Calculated properties

Compound; Symmetry; System; experiment; Theory; Volume [Å³/atom]
rock-salt lithium bromide; -; -; volume 20.81 Å³/atom (diffraction); rSCAN; 20.7
B6P; R-3m; -1.2% biaxial strain in the (0001) plane; -; WC; 8.5
B2 rhodium aluminide; -; -1.5% uniaxial strain along [111]; -; DFT-LDA; 12.8
ordered CuI0.25Cl0.75; P-43m, No. 215; -; -; PET-OMAD-S (machine-learned potential); 20.3
MgCdTe2; P3m1; -; -; PET-MAD-S 1.6+D3(BJ) (machine-learned potential); 33.8
GaAl2AsSb2; I-4m2, No. 119; -; -; PET-OMAD-S+D3(BJ) (machine-learned potential); 25.9
tin silicide Sn2Si; I41/amd, No. 141; -; -; GFN1-xTB (tight binding); 19.4
lithium copper phosphide LiCu2P2; I4/mmm, No. 139; -; volume 14.43 Å³/atom (diffraction); MACE-MPA-0 (machine-learned potential); 14.6
A15 Nb3Ir; -; -; volume 16.92 Å³/atom (diffraction); DFT (PBEsol); 16.7
ordered GaSb0.25As0.75; P-43m, No. 215; -; -; DFT (PBEsol); 24.1
LaRu2; P6/mmm; -; LaRu2 (Fd-3m): volume 19.10 Å³/atom (diffraction); MACE-MPA-0 (machine-learned potential); 22.4
ordered Hf0.5Ti0.5C; P4/nmm, No. 129; -; -; r2SCAN meta-GGA; 11.4
epsilon-FeSi; P213; at 4.5 GPa; -; DFT (PBEsol); 10.5
ordered InP0.5As0.5; P-4m2, No. 115; -; -; DFT (PBE); 27.9
wurtzite zinc sulphide; -; +2% biaxial strain in the (0001) plane; unstrained ZnS (P63mc): volume 19.81 Å³/atom (diffraction); Stillinger-Weber (force field); 20.1
L12 scandium trialuminide; -; -1.5% biaxial strain in the (110) plane; -; PET-OMAD-S (machine-learned potential); 16.5
c-boron nitride; -; -1% uniaxial strain along [110]; unstrained BN (F-43m): volume 5.91 Å³/atom (diffraction); PBE+D3(BJ); 5.8
bismuth oxysulfide (Bi2O2S); P-3m1, No. 164; -; -; DFT (PBE); 18.9
scandium indium nitride Sc2InN3; P-3m1, No. 164; -; -; DFT (PBE); 12.1
zinc-blende ZnSe; F-43m; -; volume 22.55 Å³/atom (diffraction); DFT (PBEsol); 22.3
ordered Ta0.5Nb0.5N; P-3m1, No. 164; -; -; DFT (PBEsol); 10.4
θ-tantalum nitride; P-6m2, No. 187; -; volume 10.78 Å³/atom (diffraction); DFT-LDA; 10.4
full-Heusler LuNi2Sn; -; -; volume 15.97 Å³/atom (diffraction); DFT (PBEsol); 15.7
Ca2PBr; R-3m, No. 166; -; -; DFT (PBEsol); 26.2
silver barium arsenide AgBaAs; P-6m2, No. 187; -; AgBaAs (P63/mmc): volume 27.32 Å³/atom (diffraction); MS2; 27.6
PdSe; P63/mmc; -; PdSe (P42/mbc): volume 19.50 Å³/atom (153 K, diffraction); DFT (PBEsol); 17.8
lithium barium fluoride (LiBaF3); Pm-3m, No. 221; -; -; DFT-LDA; 12.0
calcium carbide-I; -; at 15 GPa; CaC2 (P-1) at ambient pressure: volume 16.32 Å³/atom (diffraction); r2SCAN meta-GGA; 13.4
alpha-titanium; P63/mmc, No. 194; +1.6% biaxial strain in the (0001) plane; unstrained Ti (P63/mmc): volume 17.66 Å³/atom (diffraction); AM05; 17.1
hafnium nickel germanide HfNiGe; F-43m, No. 216; -; -; DFT (PBE); 16.8
L11 PtCu; R-3m, No. 166; +3% biaxial strain in the (0001) plane; -; DFT (PBE); 14.5
hcp aluminum; P63/mmc, No. 194; -; Al (Fm-3m): volume 16.60 Å³/atom (diffraction); DFT (PBEsol); 16.3